crystal  space group  case  functional  remark  result  experimental value
Na2BeSi5O12  C2  -  HSE  -  computed lowest direct bandgap 7.30 eV  -
europium(II) titanate  Imma  -  r²SCAN  -  shear modulus of elasticity 84 GPa; Young's modulus (Y) 221 GPa  EuTiO3 (Pm-3m): Young's modulus 280 GPa (from the resonant ultrasound elastic moduli of Li et al.)
bismuth tellurium bromide  P3m1  -  HSE  -  computed lowest direct bandgap 1.66 eV  smallest direct gap 0.59 eV (absorption edge)
HfIr3  P63/mmc  -  the learned potential PET-MAD, at its own relaxed structure and not DFT's  -  MLIP equilibrium volume V0 15.38 Å3/atom; MLFF formation energy at the MLFF-optimized geometry -0.831 eV per atom; distance to the convex hull for the structure optimised solely with a machine-learnt potential 14 meV/atom  -
NiPdH2  P4/mmm  double counting: fixed, kelvin: 600  PBEsol+DMFT at 600 K with a fixed double counting, paramagnetic  -  gap in the paramagnetic DMFT spectral function 0.0 eV; ratio of the DMFT effective mass to the band mass 1.6; Sommerfeld constant per formula unit calculated within DMFT 4.4 mJ/(mol K²); largest screened local moment along one axis from paramagnetic DMFT 0.1 Bohr magnetons; largest single-axis instantaneous local moment from dynamical mean-field theory 0.98 Bohr magnetons  -
RbMn2Cl2F5  I4/mmm  -  r²SCAN  -  maximum local moment m_max 3.50 Bohr magnetons; volume magnetization μ0M 0.53 T; Fermi-level spin polarization magnitude 100 %; FM stabilisation energy against the most favourable competing order 6 meV per magnetic atom  -
cesium trifluorostannate  R-3  -  rev-vdW-DF2  -  volume per atom 26.7 Å3/atom  CsSnF3 (P21/c): volume 22.72 Å³/atom (296 K, diffraction)
KCd4As3  R-3m  -  r²SCAN  -  bulk elastic modulus 39 GPa  -
Li3Lu3SnGe2  P-62m  -  r²SCAN  -  shear modulus of elasticity 54.4 GPa; Young's modulus (Y) 128 GPa  -
Ta3Co2Be  Fd-3m  -  r²SCAN  -  mass density 13.53 g cm⁻³; signed distance to the hull of all other phases (positive above) 94 meV/atom; cohesion energy 6.34 eV per atom; total density of states (TDOS) at EF 0.60 per eV per atom  -
Na3BN2  P42/mnm  -  GGA-PBE  -  mass density 2.09 g cm⁻³; cohesion energy 3.82 eV per atom  Na3BN2 (monoclinic, P21/c): density 2.15 g/cm³ (X-ray density from lattice parameters)
FrRbHfF6  Cm  -  GGA-PBEsol  -  mass density 4.51 g cm⁻³  -
Rb2Mn2HCl5  P4/mmm  -  r2SCAN+U  -  volume per atom 23.8 Å3/atom  -
AlSiP3  Pnma  -  r²SCAN  -  volume per atom 18.6 Å3/atom  volume 17.61 Å³/atom (diffraction)
NiMn2Se4  Fd-3m  -  r²SCAN  -  mass density 5.74 g cm⁻³; signed distance to the hull of all other phases (positive above) 15 meV/atom; cohesion energy 3.69 eV per atom; total density of states (TDOS) at EF 0.48 per eV per atom  -
Sn2SbS2I3  Cmc21  -  r2SCAN+rVV10  -  computed energy gap 1.01 eV  Sn2SbS2I3 (orthorhombic, Cmcm): band gap 1.5 eV
TiMnCo4Si2  R-3m  -  r²SCAN  -  net magnetization 0.88 μB/atom  -
sodium cuprate(III)  Cmcm  -  HSE  -  computed lowest direct bandgap 2.88 eV  -
Sr2GeReO6  Fm-3m  -  r²SCAN  -  net magnetization 0.00 μB/atom  -
bismuth tellurium iodide  P3m1  -  HSE  -  computed energy gap 1.70 eV  optical gap 0.45 eV (295 K, indirect edge, includes energy of participating phonon, absorption edge)
MnRuAs  P-62m  -  GGA-PBE  -  formation energy per atom -0.17 eV per atom  -
ditantalum silicide  I4/mcm  spin polarization neglected  GGA-PBE  -  volume per atom 16.2 Å3/atom  -
Th2GeO6  I41/acd  -  r²SCAN  -  formation energy per atom -3.39 eV per atom  -
Heusler TiMnCo2  Fm-3m  -  r²SCAN  -  net magnetization 1.25 μB/atom  -
Sc4CSb2  I4/mmm  spin polarization neglected  r²SCAN  -  bulk elastic modulus 83 GPa  -
wolframite-type magnesium wolframate  -  -  HSE  -  computed energy gap 4.87 eV  band gap 4.06 eV (wolframite, monoclinic)
Ni2MnAl  I4/mmm  -  r²SCAN  -  maximum local moment m_max 3.62 Bohr magnetons; volume magnetization μ0M 1.17 T; Fermi-level spin polarization magnitude 21 %; FM stabilisation energy against the most favourable competing order 53 meV per magnetic atom  -
NaSnSb  R3m  -  r²SCAN  -  formation energy per atom -0.33 eV per atom  -
Pb3Mn5V2O16  P-3m1  -  r2SCAN+U  the magnetic order is undecided  maximum local moment m_max 4.07 Bohr magnetons; volume magnetization μ0M 0.68 T; FM stabilisation energy against the most favourable competing order 0.0 meV per magnetic atom  -
Cs3CoO3(O2)  Ima2  -  r2SCAN+U  -  mass density 3.75 g cm⁻³; signed distance to the hull of all other phases (positive above) 27 meV/atom  -
spinel manganese(IV) oxide  -  -  B3LYP  -  formation energy per atom -1.76 eV per atom  MnO2 (phase not stated): formation enthalpy -520 kJ/mol (298 K)
modified pyrochlore RbFe2F6  -  -  r2SCAN+U  -  computed lowest direct bandgap 0.89 eV  -